Simulation summary

compound, symmetry, case, functional, volume [Å3/atom], expt.
marcasite FeS2, Pnnm, at 2 GPa, PET-OMAD-S (machine-learned potential), 12.8, FeS2 (Pnnm) at ambient pressure: volume 13.61 Å³/atom (diffraction)
O₄SnW, Pnna, (100)-plane biaxial strain: +0.75%, r2SCAN meta-GGA, 13.9, unstrained O4SnW (Pnna): volume 13.65 Å³/atom (diffraction)
Ga₂S₂Se, Cc, -, r2SCAN meta-GGA, 23.3, -
Ag3CuCl4, I-42m, +3.6% biaxial strain in the (100) plane, r2SCAN+rVV10, 23.8, -
AuBr₂ClNa₄, P2/m, -, DFT-LDA, 23.4, -
Ag4Al, Immm, at 5 GPa, EAM (force field), 16.2, -
Mg₃O₈V₂, Cmce, (001)-plane biaxial strain: -1%, PET-MAD-S 1.6+D3(BJ) (machine-learned potential), 10.7, -
Al₄As₄InP, Imm2, -, r2SCAN+SOC, 23.4, -
Nb₃Pt₂V₃, Pmm2, -, MACE-MPA-0 (machine-learned potential), 15.9, -
Sc₄Se₅Te, C2, -, PET-OMAD-S (machine-learned potential), 24.5, -
zinc blende GeSi, F-43m, P = 6 GPa, DFT (PBEsol), 19.9, -
Ge₉Si, I-4m2, uniaxially strained by -1.6% along [110], r2SCAN0, 22.0, -
InGa4P5, R3m, -, GFN1-xTB (tight binding), 23.0, -
LuBiO2, R-3m, -, optPBE-vdW, 18.1, -
S₄Se₄Sn₃Zr, P3m1, -, rVV10, 25.5, -
A-type O₃Y₂, -, -, HSE06 hybrid DFT, 13.5, O3Y2 (Ia-3): volume 14.87 Å³/atom (diffraction)